First-principles data

At the PET-OMat-S (machine-learned potential) level, HfPt8 (I4/mmm, No. 139) shows a bulk modulus of 229 GPa.
At the DFT-HSE06 level, LaC2 (lanthanum carbide) (C2/c, No. 15) shows a calculated band gap of 0.00 eV. When LaC2 (I4/mmm) is measured, the band gap is 0 eV (a metal, no gap).
According to r2SCAN-L, BIn4PSb4 (R3m, No. 160) has a density of states within about 0.2 eV of the Fermi level of 0.126 states/eV per atom.
According to DFT-r2SCAN, F5Na (I41/amd, No. 141) (remark: doubtful) has a hole mass (harmonic mean over directions) of 0.589 m_e.